| formula | space group | case | measured | functional | volume per atom [Å3/atom] |
|---|---|---|---|---|---|
| indium oxybromide | Pmmn | +3% uniaxial strain along [010] | - | PBE+D3(BJ) | 22 |
| δ-gallium selenide | - | -1.2% biaxial strain in the (0001) plane | unstrained GaSe (P63mc): volume 24.41 Å³/atom (diffraction) | PBE+D3(BJ) | 24 |